[SevenNet-l3i5+D3(BJ) (machine-learned potential)] Sr2AgO2Cl (R-3m) (remark: without LO-TO splitting): highest-frequency Γ mode without LO–TO splitting = 515 cm-1
[HSE06 hybrid DFT] NdSb2O4Cl (P4/mmm, No. 123): magnetic moment per atom = 0.38 μB per atom
[r2SCAN meta-GGA] Ag3PO4 (P-43n), +0.8% uniaxial strain along [001]: strong optical absorption onset E_onset at 10 μm⁻¹ = 4.140 eV, optical reflectivity at a wavelength of 589 nm = 12.54 %, optical constant n at 589 nm = 2.095, k (589 nm) = 0.057, optical constant n at 193 nm = 2.012, k (193 nm) = 0.947 [experiment: unstrained Ag3PO4 (cubic H2_1, P-43n): refractive index = 1.975 (at 589 nm)]
[r2SCAN-L] NaCu3S2 (R-3m): theoretical E_g = 0.00 eV
[WC] MoK2OCl5 (I4mm, No. 107), -3% [100] uniaxial strain, lateral dimensions fixed: magnetic moment per atom = 0.11 μB per atom
[GFN1-xTB (tight binding)] Pb2Se3 (R-3c, No. 167), under biaxial strain of +1% in the (0001) plane: average volume per atom = 27.7 Å^3/atom
[PET-OMat-S (machine-learned potential)] In4P2BiSb (Pmm2): incompressibility = 42 GPa
[GGA-PBEsol] Mn2FePdNi2 (P3m1): magnetic moment per atom = 1.82 μB per atom
[HSE06 hybrid DFT] Zn3PbS3Te (R3m, No. 160): theoretical E_g = 0.84 eV
[GW (G0W0 from HSE06)] AlCr (Fd-3m, No. 227): theoretical E_g^dir = 1.466 eV
[r2SCAN meta-GGA] In5N2Sb3 (Imm2), +1.6% uniaxial strain along [010], other dimensions held: density of states N(E) averaged over approximately E_F ± 0.2 eV = 0.244 states/eV per atom, elastic strain energy = 2.311 meV/atom, uniaxial stress σ (positive in tension) = 2.086 GPa
[r2SCAN meta-GGA] AgLaSrSe3 (C2/m, No. 12), +1.5% biaxial strain in (010), no Poisson relaxation: theoretical E_g = 1.32 eV
[r2SCAN meta-GGA] PtAg2I3Br (Amm2, No. 38): average volume per atom = 31.2 Å^3/atom
[HSEsol] GaSbSe3 (Cc, No. 9): theoretical E_g = 1.35 eV
[DFT-LDA] Pt2LaGeSb (P4/nmm, No. 129): density of states N(E) averaged over approximately E_F ± 0.2 eV = 0.391 states/eV per atom
[HSE06 hybrid DFT] CuCo (P-3m1, No. 164): formation energy = 0.04 eV atom⁻¹
[EAM (force field)] Ni2PtCo3Fe2 (Cmmm, No. 65): incompressibility = 173 GPa
[DFT-LDA] PtCoFe (P6_3/mmc, No. 194), at p = 6 GPa (remark: doubtful): magnetocrystalline anisotropy energy (positive for an easy axis) = -3.354 meV/atom, magneto-crystalline anisotropy energy (MAE) per volume (positive values favour an easy axis) = -45.39 MJ/m³
[RS-DDH] MgSrO4 (C2, No. 5), under biaxial strain of +0.5% in the (100) plane: strong optical absorption onset E_onset at 10 μm⁻¹ = 6.626 eV, optical reflectivity at a wavelength of 589 nm = 6.430 %, optical constant n at 589 nm = 1.679, k (589 nm) = 0.000, optical constant n at 193 nm = 2.048, k (193 nm) = 0.008
[SCAN] CdLuCsSe3 (Cmcm, No. 63), using the CsLuCdTe3 cell parameters: CBM effective mass = 0.24 mₑ
[PET-MAD-S 1.6 (machine-learned potential)] SrNaSb (P6_3/mmc, No. 194), +1% [1-100] uniaxial strain, lateral dimensions fixed: elastic strain energy = 0.444 meV/atom, uniaxial stress σ (positive in tension) = 0.421 GPa
[PBEsol+DMFT] NiPdCo6 (Pmm2, No. 25): long-time d-shell moment in the paramagnet (maximum over sites) = 0.891 Bohr magnetons, max. instantaneous d moment = 1.650 Bohr magnetons, quasiparticle mass enhancement = 2.278
[HSE06@PBE] defect chalcopyrite CdAl2Se4 (I-4): theoretical E_g^dir = 2.965 eV [experiment: band gap = 3.08 eV (13 K, optical energy gap)]
[r2SCAN meta-GGA] Ti2CaBaO6 (Pmm2, No. 25), using the BaSrTi2O6 cell parameters (remark: without LO-TO splitting): highest-frequency Γ mode without LO–TO splitting = 795 cm-1